Simulation summary

compound  space group  system  method  remark  volume [Å³ per atom]  experiment
ZnCdSi2As4  I-4, #82  -  PBEsol+D3  -  22.1  -
InAl2P3  Imm2, #44  -  SevenNet-0+D3(BJ) (machine-learned potential)  -  21.8  -
CsRbPdC2  P3m1, #156  -  HSE06  -  28.4  -
La6BiSbO6  Cm  -  r2SCAN  -  22.3  -
CsNa2SbSe4  I-42m, #121  -  r2SCAN  -  33.9  -
MgSn2Se3  C2/c, #15  -  PBEsol  -  24.6  -
PdAl2  Fm-3m  -1% biaxial strain in the (110) plane  PBEsol  -  16.9  -
La2SbTe  Fd-3m, #227  -  PET-MAD-S 1.6 (machine-learned potential)  -  34.6  -
anticotunnite Mg2Si  -  -0.8% uniaxial deformation along [001]  PET-OMat-S (machine-learned potential)  -  19.7  unstrained Mg2Si (Fm-3m): volume 21.22 Å³/atom (diffraction)
Ti4W5  I4/mmm, #139  +3.6% uniaxial deformation along [100]  PBEsol  -  16.0  -
L12 TiAl3  Pm-3m  +0.75% biaxial strain in the (001) plane  rSCAN  -  15.6  -
TiNiCu2  P21/m, #11  -  r2SCAN  -  12.4  -
LaRhSi2  Cmcm  -  r2SCAN  -  19.3  -
Co2NiAl3  P4/mmm  -  EAM (force field)  -  13.2  -
Ir2CdGa  Fm-3m  -  LDA  -  14.7  -
Hf2Ru3N5  I4/mmm  -  PBEsol  -  10.3  -
NaSb3O4Br2  Amm2, #38  -  HSE06  -  18.1  -
Cd7HgS7Se  R3m, #160  +1% uniaxial deformation along [0001]  r2SCAN  -  26.0  -
MgTl2CdF6  P4/mmm, #123  at 6 GPa  PET-MAD-S 1.6 (machine-learned potential)  -  14.3  -
C6HBr2N3O6  C2, #5  -  HSE06+D3(BJ)  -  14.3  volume 14.61 Å³/atom (296 K, diffraction)
GeSi2O6  C222, #21  biaxial ε∥ = +1.6%, (001) plane  rigid-ion Morse (force field)  -  15.1  -
VPd4Au3  Fmmm  -  r2SCAN  -  15.8  -
Sc2Pd2Pb  P4/mbm, #127  -  HSE06  -  19.5  -
TaFeGa5  P4/mmm, #123  -  PET-OMat-S (machine-learned potential)  -  15.8  -
Mg8SeTe7  Fmm2  -0.75% biaxial strain in the (100) plane  r2SCAN  -  32.4  -
Ni5Al4Ge  P4/mmm, #123  -  MS-B86bl  -  12.0  -
C4H9PO4S  Pc  +1% uniaxial strain along [001]  rVV10  -  10.8  -
CdBe3S3Se  Pmm2  -  r2SCAN  -  17.5  -
CsY2TlS4  P-6m2, #187  -  WC  -  26.4  -
Co2B  I4/mcm, #140  biaxial ε∥ = -1.2%, (001) plane  PET-OMat-S (machine-learned potential)  -  8.5  unstrained Co2B (I4/mcm): volume 8.85 Å³/atom (diffraction)
SbNO  I212121  -4.5% uniaxial strain along [001]  LDA  -  19.0  -
SnPt3Se8  C2/m, #12  -  rev-vdW-DF2  doubtful: it relaxed to a cell whose proportions differ from the given one's by over 8%  22.0  -